First-principles data

r2SCAN+rVV10 run on Cl2NiSe2W (space group P3m1) finished: formation energy = -0.86 eV/atom
vdW-DF3-opt2 run on LaY2C4 (space group C2/m) finished: formation energy = -0.25 eV/atom
r2SCAN+U run on Fe2O4Pb (space group P21) finished: formation energy = -1.54 eV/atom
DFT-r2SCAN run on Ac3Os (space group R-3c) finished: formation energy = -0.08 eV/atom
DFT-r2SCAN run on CoFeP2 (space group P21/c) finished: formation energy = -0.49 eV/atom
DFT-r2SCAN run on CoNi2Si6 (space group Immm) finished: formation energy = -0.41 eV/atom
DFT-r2SCAN run on Li2PtSb (space group F-43m) finished: formation energy = -0.74 eV/atom
r2SCAN+rVV10 run on As4GeInNaSi (space group I-4) finished: formation energy = -0.16 eV/atom
r2SCAN+rVV10 run on Ag2HgS3SiTe (space group Cm) finished: formation energy = -0.32 eV/atom
DFT-r2SCAN run on Al2GeTe (space group P-4m2) finished: formation energy = -0.26 eV/atom
DFT-r2SCAN run on ordered LuInTe1.6Se0.4 (space group R3m) finished: formation energy = -1.13 eV/atom
DFT-r2SCAN run on Ba2Nb5V3O12 (space group Cmmm) finished: formation energy = -2.65 eV/atom
r2SCAN+rVV10 run on MnTe (space group F-43m) finished: formation energy = -0.54 eV/atom [lab value: MnTe (P63/mmc): formation enthalpy -111.3 kJ/mol (powder, 298 K, calorimetry)]
DFT-PBEsol run on Ge2Ni3 (space group P-6m2) finished: formation energy = -0.32 eV/atom
HSEsol run on CuAsTeSe (space group Pnma) finished: formation energy = -0.13 eV/atom
DFT-r2SCAN run on BaCoLa2S5 (space group I4/mcm) finished: formation energy = -2.08 eV/atom
DFT-r2SCAN run on InMg (space group I41/a) finished: formation energy = -0.09 eV/atom
DFT-r2SCAN run on Ag2MgS4Si (space group Pmn21) finished: formation energy = -0.78 eV/atom
r2SCAN+rVV10 run on ordered Ga0.25Al0.75P (space group Cm) finished: formation energy = -0.67 eV/atom
DFT-r2SCAN run on AgSbTe4Zn (space group I-4) finished: formation energy = -0.14 eV/atom
DFT-r2SCAN run on GdYO2Te (space group I4mm) finished: formation energy = -3.22 eV/atom
r2SCAN+rVV10 run on BiO6PbYZr (space group R3) finished: formation energy = -2.67 eV/atom
DFT-r2SCAN run on monazite-type CaO4S finished: formation energy = -2.36 eV/atom [lab value: CaO4S (anhydrite, Cmcm): formation enthalpy -1434.5 kJ/mol (298 K)]
DFT-r2SCAN run on GdO6Ta3 (space group P6322) finished: formation energy = -2.94 eV/atom